Calculated properties

Mo3WS8, two-dimensional structure, +3.2% biaxial strain in its plane / GLLB-SC / calculated band gap 1.40 eV
orthorhombic MnAl2Te4 (#42), -0.8% biaxial strain in the (001) plane / MACE-MPA-0 (machine-learned potential) / energy relative to the unstrained cell 0.753 meV/atom / mean in-plane stress, positive in tension -0.474 GPa
tetragonal Hg4CBr4 (#139) / DFT (r2SCAN) / volume 22.8 Å³/atom
CaSO4 (F-43m), +1% uniaxial strain along [111] / DFT (PBE) / volume 25.9 Å³/atom [measured: unstrained CaSO4 (Cmcm): volume = 12.76 Å³/atom (diffraction)]
rhombohedral In3Al2P5 (#160), +1.6% uniaxial strain along [0001] / DFT (LDA) / calculated smallest direct gap 0.907 eV [measured: In3Al2P5 (alloy, P63mc): band gap = 2.23 eV (nanostructure, 300 K, photoluminescence)]
t-ZrO2, +2.4% biaxial strain in the (001) plane, other dimensions held / HSE06@PBE / calculated smallest direct gap 5.773 eV [measured: ZrO2 (tetragonal, P42/nmc): smallest direct gap = 5.87 eV (film, nanostructure, 5 nm layers in Al2O3 nanolaminate, Al2O3 absorption subtracted, optical transmission and reflection)]
tetragonal NbP (#109), +1.5% biaxial strain in the (100) plane / DFT (PBEsol) / lattice constant c 11.45 Å / density 6.510 g/cm³ / mean distance to the nearest neighbour 2.530 Å / shortest distance from Nb to its first shell of neighbours 2.526 Å / longest distance from Nb to its first shell of neighbours 2.540 Å / strain normal to the (100) plane -1.324 % [measured: unstrained NbP (β, I41md): a = 3.34, c = 11.408 Å, density = 6.48 g/cm³]
trigonal K2TiF6 (#164) / DFT (r2SCAN) / lowest optical phonon at the zone centre (negative if imaginary) 60.06 cm⁻¹
D022 TiAl3, -2.4% uniaxial strain along [110] / DFT (PBE) / density of states within about 0.2 eV of the Fermi level 0.415 states/eV per atom / mean Fermi velocity 4.803 10⁵ m/s / energy relative to the unstrained cell 8.053 meV/atom / uniaxial stress, positive in tension -6.798 GPa
hexagonal Al2SeS (#187) / PBE+D3(BJ) (remark: without LO-TO splitting) / highest zone-center phonon 483 cm-1
argutite (GeO2) / PET-OMat-S+D3(BJ) (machine-learned potential) / volume 9.6 Å³/atom [measured: volume = 9.20 Å³/atom (diffraction)]
orthorhombic LaBiAl2O6 (#44) / DFT (PBEsol) / volume 10.9 Å³/atom
rhombohedral TiSiC2 (#160), +0.8% uniaxial strain along [11-20] / HSE06+D3(BJ) / calculated smallest direct gap 2.232 eV
monoclinic Ga6P3As2Sb (#8) / DFT (r2SCAN) (remark: doubtful: it includes the strain energy of another functional's geometry) / formation energy -0.41 eV/atom
ScAsSe2Te, two-dimensional structure / DFT (PBE) (remark: doubtful) / ionization potential 5.39 eV
trigonal In2O3 (#164) / DFT (r2SCAN) / volume 12.3 Å³/atom [measured: In2O3 (R-3c): volume = 12.61 Å³/atom (diffraction)]
alpha-cristobalite-like CO2 / PBEsol+D3 / volume 7.4 Å³/atom [measured: CO2 (Pa-3): volume = 14.82 Å³/atom (150 K, diffraction)]
Ni2Cu (I4/mmm), +2% biaxial strain in the (001) plane / MEAM (force field) / energy relative to the unstrained cell 5.109 meV/atom / mean in-plane stress, positive in tension 3.530 GPa
rhombohedral In2SeS (#160) / PET-OMat-S+D3(BJ) (machine-learned potential) / formation energy -0.54 eV/atom
spinel CdIn2Se4 (Fd-3m) / SevenNet-l3i5 (machine-learned potential) / volume 27.7 Å³/atom
trigonal MnCr2Co (#156) / DFT (PBEsol) / volume 10.7 Å³/atom
HfNbO4 (P-4m2), -3% uniaxial strain along [100] / MACE-MPA-0 (machine-learned potential) / energy relative to the unstrained cell 5.887 meV/atom / uniaxial stress, positive in tension -5.601 GPa
BN, two-dimensional structure, -1.2% uniaxial strain along a shortest lattice vector / non-SCC DFTB+LJ (tight binding) / energy relative to the unstrained cell 3.524 meV/atom / uniaxial stress, positive in tension -3.455 N/m
NiO, two-dimensional structure, +1.6% uniaxial strain in its plane, at right angles to a shortest lattice vector, other dimensions held / DFT (PBE) / calculated band gap 0.00 eV